DFT results

Within DFT-r2SCAN, ZrRuNiIn(110) surface (space group F-43m) (t$_{film}$ = 9.0 Å) is found to have a work function of 4.11 eV.
Within DFT-r2SCAN, Au$_{14}$CuGe (space group Amm2) is found to have a density of states within about 0.4 eV of the Fermi level of 0.308 states/eV per atom.
Within DFT (LDA), cubic double perovskite Ba$_{2}$YMoO$_{6}$(110) surface (t$_{film}$ = 5.9 Å) is found to have a work function of 2.50 eV.
The (110) surface of Ti3IrCo2 (space group P4/mmm) (8.3 Å film) was studied in DFT-PBEsol (remark: doubtful), where its net moment equals 0.00 μB/atom.
Within DFT-HSE06, Ni$_{2}$As (space group Fm-3m) is found to have a calculated band gap of 0.00 eV.
Ga$_{3}$Bi(10-10) surface (space group P6$_{3}$/mmc) (t$_{film}$ = 17.1 Å) was studied in OFR2 (remark: doubtful: it includes the strain energy of another functional's geometry), where its surface energy equals 0.33 J/m2.
Within AM05, SrCa$_{2}$Al(110) surface (space group P4mm) (t$_{film}$ = 5.4 Å) (remark: doubtful: it includes the strain energy of another functional's geometry) is found to have a surface energy of 0.67 J/m2.
Within HISS, lead hafnate(10-11) surface (space group R-3) (t$_{film}$ = 13.9 Å) is found to have a calculated band gap of 3.87 eV. Experiment gives bulk PbHfO3 (perovskite, Pbam) a band gap of 3.4 eV (optical measurement).
Tl$_{2}$ZrBr$_{6}$(001) surface (space group C2/m) (t$_{film}$ = 12.2 Å) was studied in DFT-r2SCAN, where its surface energy equals 0.07 J/m2.
BaPd$_{2}$Ge(11-20) surface (space group R-3m) (t$_{film}$ = 8.7 Å) was studied in DFT-r2SCAN, where its work function equals 3.18 eV.
Within r²SCAN0, trirutile nickel tantalate is found to have a calculated widest gap near the Fermi level of 5.618 eV, a calculated gap between filled and empty levels of 5.618 eV and a largest spin moment on one atom of 1.792 μB. Experimentally, it has an ordered moment of 1.93 μB (tri-rutile, for Ni, 2 K, neutron powder diffraction).
A sulfur dopant on a selenium site (site 2 of 3) in a sheet of Hf$_{2}$PtSe$_{3}$Te$_{3}$ (site fraction 1/9) was studied in optB86b-vdW (remark: doubtful), where its electron affinity equals 4.59 eV.
Within DFT-PBEsol, PtCu$_{2}$Al(100) surface (space group I-4m2) (t$_{film}$ = 7.5 Å) is found to have a work function of 4.72 eV.
An aluminum dopant on a hafnium site in B1 hafnium carbide (site fraction 1/16) was studied in DFT-PBEsol, where its lattice constant a equals 4.593 Å, its mean distance from the doped site to its 6 nearest neighbours equals 2.282 Å and its change in volume per atom equals -0.915 %.
Within HSE06+D3, a two-dimensional crystal of Mo$_{3}$S$_{3}$SeTe$_{2}$ (space group Cm) (1-layer slab) is found to have a mean distance to the nearest neighbour of 2.466 Å, a height between the outermost atoms of 3.618 Å and a lattice constant a of 5.653 Å.
TaW$_{3}$Si$_{8}$(001) surface (space group C2/m) (t$_{film}$ = 7.9 Å) was studied in DFT-PBEsol, where its surface energy equals 2.56 J/m2.